Cs2AgInCl6 double perovskite in Fm-3m by r2SCAN -> V/N 29.1 Å3/atom [expt.: volume 28.68 Å³/atom (213 K, diffraction)]